Computed values

r2SCAN predicts that Ca1 Ga1 Sb2 (No. 166) has an energy of formation of -0.34 eV/atom.

r2SCAN predicts that R8 Ge (R-3) has a volume of 20.9 Å³/atom. Experimentally, Ge (Fd-3m) has a volume of 22.64 Å³/atom (298 K, diffraction).

PBEsol gives magnesium scandium sulfide (No. 12) a shear modulus of 45 GPa and a Young's modulus of 115 GPa.

r2SCAN gives Ti2NbMn4Al (P4/mmm) a volume of 14.1 Å³/atom.

r²SCAN+U predicts that ZnFeF5 (P-1) has a largest atomic moment of 4.08 μB, a magnetisation of 0.00 T and a lead of parallel spins over the best other order of -32.5 meV per magnetic atom.

r²SCAN+U+rVV10 gives MoBr3 (P63/mcm) a shear modulus of 6 GPa and a Young's modulus of 16 GPa.

r2SCAN gives Hf1 Se1 (No. 187) a volume of 19.3 Å³/atom.

r²SCAN+rVV10 predicts that Bi1 Cl5 Sn1 (No. 4) has an energy of formation of -1.19 eV/atom.